How well do first-principles methods describe RhTe6Br3 (R-3c)?

Lattice constant a. Calculations give 14.78 Å with r2SCAN+D3(BJ). Experiment gives 14.619 Å (single crystal, 293 K, single-crystal X-ray diffraction).

Lattice constant c. Calculations give 9.816 Å with r2SCAN+D3(BJ). Measurements give 9.777 Å (single crystal, 293 K, single-crystal X-ray diffraction).